Compound, Symmetry, Case, lab value, Theory, Result
NaAg2Tl, Pmma, -, -, DFT-r2SCAN, magnetic moment per atom 0.00 μB per atom
BaSiC, No. 216, -, -, DFT-r2SCAN, calculated band gap E_g 0.00 eV
FeNiSb6, Pn-3, "temperature: 300, grain: 50", "Fe0.5Ni0.5Sb3 (alloy, skutterudite, Im-3): thermal conductivity 3 W/(m K) (lattice part, approximate); FeNiSb6 (alloy, Im-3): thermal conductivity 2.9 W/(m K) (295 K, less the electrons' part, measured total less Wiedemann-Franz part)", "Boltzmann equation in PET-MAD, on a structure that the potential relaxed and DFT didn't", "ratio of coherences' conductivity κ_C to total lattice thermal conductivity at 300 K (Boltzmann equation, machine-learned force field) 2.21 %; relative weight of the four-phonon channel in the scattering of phonons that carry heat, from MLIP-based Boltzmann transport at 300 K 2.8 %; Λ_50 at 300 K (phonon BTE, MLIP) 156.4 nm; κ_ph(300 K) along a from Boltzmann transport with a machine-learned force field 6.80 W/(m·K); κ_L along b at 300 K (BTE, MLIP) 6.80 W/(m·K); lattice thermal conductivity along [001] at 300 K obtained by solving the BTE with MLIP force constants 6.80 W/(m·K)"
Ca₂MgC₃O₉, No. 159, -, -, DFT-r2SCAN, bulk modulus 92 GPa
HgAsP, No. 92, -, -, DFT-HSE06, calculated band gap E_g 1.08 eV
AuAgLi₂ (111) surface, No. 225, -, -, DFT-PBEsol, E_surf 0.88 J/m2
InGaS2, R3m, temperature: 300, -, Boltzmann equation in r2SCAN+rVV10, average lattice thermal conductivity at 300 K (r2SCAN+rVV10) 15.1 W/(m·K); smallest principal value of the lattice thermal conductivity tensor at 300 K from the Boltzmann transport equation with r²SCAN 1.80 W/(m·K); ratio of maximum to minimum directional lattice thermal conductivity at 300 K from the Boltzmann transport equation with the r2SCAN functional 12.05; average phonon linewidth-to-frequency ratio at 300 K from the Boltzmann transport equation with r2SCAN 0.61 %; fraction of the phonon thermal conductivity carried by interband tunneling at 300 K (r2SCAN BTE) 0.25 %
W₆ZrLi₈N₁₂, No. 162, temperature: 300, -, Boltzmann equation in r2SCAN, average frequency-normalised phonon broadening at 300 K at the r2SCAN level 0.5 %
1T-PtS2, P-3m1, -, band gap 0.95 eV, DFT-HSE06, calculated band gap E_g 1.23 eV
TiMgN₂ (112) surface, No. 122, -, -, r2SCAN+rVV10, E_surf 2.42 J/m2
VCuK₂Se₂S₂, No. 43, temperature: 300, -, Boltzmann equation in r2SCAN, average phonon linewidth-to-frequency ratio at 300 K from the Boltzmann transport equation with r2SCAN 9.21 %
CuCsTeS₃, No. 198, -, -, r2SCAN+rVV10, density 3.67 g/cm^3; E_compound − E_competing phases 16 meV/atom; cohesive energy 3.32 eV/atom
AuCdCuSiTe₄, No. 7, -, -, "strained cells' levels (r2SCAN, without spin-orbit coupling)", conduction-band deformation potential 6.5 eV
NiLiSi, No. 62, -, -, DFT-r2SCAN, magnetic moment per atom 0.00 μB per atom
NbGaSr₂O₆ (100) surface, No. 225, -, -, DFT-r2SCAN, E_surf 1.28 J/m2
Pt₂Y₂O₇, No. 227, -, -, DFT-HSE06, magnetic moment per atom 0.00 μB per atom
germanium dioxide, No. 31, temperature: 300, "GeO2 (P42/mnm): thermal conductivity 52.9 W/(m K) (film, 1100 nm, along c, 300 K, time-domain thermoreflectance)", "Boltzmann equation in PET-MAD, on a structure that the potential relaxed and DFT didn't", "ratio of coherences' conductivity κ_C to total lattice thermal conductivity at 300 K (Boltzmann equation, machine-learned force field) 3.27 %; relative weight of the four-phonon channel in the scattering of phonons that carry heat, from MLIP-based Boltzmann transport at 300 K 2.5 %; Λ_50 at 300 K (phonon BTE, MLIP) 50.9 nm; κ_ph(300 K) along a from Boltzmann transport with a machine-learned force field 35.15 W/(m·K); κ_L along b at 300 K (BTE, MLIP) 13.55 W/(m·K); lattice thermal conductivity along [001] at 300 K obtained by solving the BTE with MLIP force constants 20.73 W/(m·K)"
SrGe₃Si₄, No. 166, -, -, DFT-r2SCAN, density 3.89 g/cm^3; E_compound − E_competing phases 31 meV/atom; cohesive energy 4.20 eV/atom; density of states at the Fermi energy 0.03 per eV per atom
molybdenum trioxide, No. 99, -, MoO3 (Pnma): volume 12.69 Å³/atom (diffraction), r2SCAN+rVV10, mean atomic volume 14.0 Å^3/atom
VZn5, Cmmm, -, -, DFT-r2SCAN, magnetic moment per atom 0.00 μB per atom
Au₃Zn₂CuSi₂Te₈, No. 81, temperature: 300, -, Boltzmann equation in r2SCAN, average lattice thermal conductivity at 300 K from the Boltzmann transport equation with r2SCAN 0.35 W/(m·K); smallest principal value of the lattice thermal conductivity tensor at 300 K from the Boltzmann transport equation with r²SCAN 0.32 W/(m·K); ratio of maximum to minimum directional lattice thermal conductivity at 300 K from the Boltzmann transport equation with the r2SCAN functional 1.12; average phonon linewidth-to-frequency ratio at 300 K from the Boltzmann transport equation with r2SCAN 7.55 %
Mo₂CuNaN₄, No. 166, -, -, r2SCAN+rVV10, mean atomic volume 11.0 Å^3/atom
BaCr2Si2O7, Pnma, temperature: 600, -, "Boltzmann equation in PET-OMat, on a structure that the potential relaxed and DFT didn't", "ratio of coherences' conductivity κ_C to total lattice thermal conductivity at 600 K (Boltzmann equation, machine-learned force field) 45.54 %; relative weight of the four-phonon channel in the scattering of phonons that carry heat, from MLIP-based Boltzmann transport at 600 K 15.1 %; Λ_50 at 600 K (phonon BTE, MLIP) 3.1 nm; κ_ph(600 K) along a from Boltzmann transport with a machine-learned force field 0.96 W/(m·K); κ_L along b at 600 K (BTE, MLIP) 1.77 W/(m·K); lattice thermal conductivity along [001] at 600 K obtained by solving the BTE with MLIP force constants 1.42 W/(m·K)"
Bi2FeCrO6, Pc, -, -, r2SCAN+U, density 8.52 g/cm^3; E_compound − E_competing phases 21 meV/atom